We ran PBEsol on a (110) slab of Ca4YIn5 [P4/mmm] (10.7 Å thick layer) and found that its specific surface energy is 0.77 J m-2.

We ran r2SCAN on a W_Mo center in lacunar spinel Mo4AlS8 [F-43m] (1 in every 8 substituted) and found that its density of states within about 0.4 eV of the Fermi energy is 0.430 states/eV per atom, its spin polarization around the Fermi energy is -25.81 %, its total magnetic moment per cell is 1.991 μB and its largest on-site spin moment is 0.270 μB.

We ran B1WC on Mg2HgZn5S8 [P3m1] and found that its computed largest energy gap near the Fermi level is 2.130 eV and its computed gap between the highest occupied and lowest unoccupied levels is 2.130 eV.

We ran HSE06 on a (101) slab of RhSn2 [I4/mcm] (8.5 Å thick layer) (remark: doubtful) and found that its density of states within about 0.2 eV of the Fermi energy is 0.458 states/eV per atom.

We ran HISS on TiMoVO6 [P42nm] and found that its computed bandgap energy is 0.00 eV.

We ran PBEsol+DMFT on γ2-Mn5Al8 and found that its largest long-lived d-shell local moment in the paramagnetic state is 2.315 μB and its largest instantaneous d-shell moment m_inst is 2.855 μB.

When the (10-10) surface of BaAu2Sn [R-3m] (8.2 Å film) is calculated with HSE06, the density of states within about 0.2 eV of the Fermi energy is 0.266 states/eV per atom.

We ran r2SCAN on YGa3Al2 [P-3m1] and found that its E_form is -0.34 eV/atom.

We ran PBEsol on a (010) slab of MgCd2O3 [Cc] (15.6 Å thick layer) and found that its EA is 4.81 eV.

We ran HSE06 on a neutral P-on-Al antisite (next to 2 As and 2 P) in Al4PAs2Sb [Amm2] (32-atom cell) and found that its computed largest energy gap near the Fermi level is 0.774 eV and its computed gap between the highest occupied and lowest unoccupied levels is 0.774 eV.

When a Bi_Sb center (site 4 of 5) in In7PAsSb5 [P1] (1 in every 10 substituted) is calculated with SOGGA (remark: doubtful: it includes the strain energy of another functional's geometry), the substitution energy E_sub is 0.31 eV.

We ran PBEsol+D3 on rhombohedral bismuth iodide and found that its computed bandgap energy is 2.35 eV. Experimentally, it has an optical gap of 2.06 eV (the lowest bright exciton, at 50 K, by optical reflectance, on a single crystal).

When a Na_Y center in AlB2-type yttrium diboride [P6/mmm] (1 in every 8 substituted) is calculated with rev-vdW-DF2, the density of states within about 0.4 eV of the Fermi energy is 0.291 states/eV per atom.

We ran HSE06 on a S_As center (next to 4 Ga) in Ga5Al3N6As2 [P3m1] (1 in every 6 substituted) and found that its substitution energy E_sub is -2.37 eV.

We ran MACE-MPA-0 (machine-learned potential) on ilmenite-type MgGeO3 [R-3] and found that its E_form is -2.29 eV/atom. When MgGeO3 (phase not stated) is measured, the formation enthalpy is -1208.3 kJ/mol (298 K).

When C substituting for N (next to 4 In) in In4GaAlN6 [R3] (1 in 12) is calculated with PBEsol (remark: doubtful), the total magnetic moment per cell is 0.151 μB and the largest on-site spin moment is 0.052 μB.

When CdZn3Se2Te2 [Cm] is calculated with HISS, the computed smallest direct gap is 1.847 eV and the hole eff. mass (directional harmonic avg.) is 0.296 m0.

We ran r²SCAN+D3(BJ)-ATM on InGa3Al2P6 [C2] and found that its E_form is -0.55 eV/atom.

We ran r²SCAN+D4 on a (11-20) slab of BeHgS2 [R3m] (5.6 Å thick layer) and found that its ionization energy is 6.15 eV.

We ran LDA (VWN) on a Cd_In center in Rh2PtIn [P4/mmm] (1 in every 8 substituted) and found that its density of states within about 0.4 eV of the Fermi energy is 0.968 states/eV per atom.

When a neutral Al_Y center in Y3IrPd2Al3 [P31m] (27 atoms per supercell, pure elements as reference) is calculated with MACE-MPA-0 (machine-learned potential), the formation enthalpy is 1.08 eV.

We ran r2SCAN on a neutral v_Hf center (11-fold site) in Hf6GaBi2 [P-62m] (27 atoms per supercell, pure elements as reference) and found that its formation enthalpy is 1.90 eV.

When a (010) slab of silver indium diselenide [Pna21] (8.5 Å thick layer) is calculated with PBEsol, the EA is 4.50 eV.

When a (010) slab of LiSrAs [Pnma] (6.7 Å thick layer) is calculated with GW (G₀W₀@r²SCAN), the computed bandgap energy is 2.21 eV.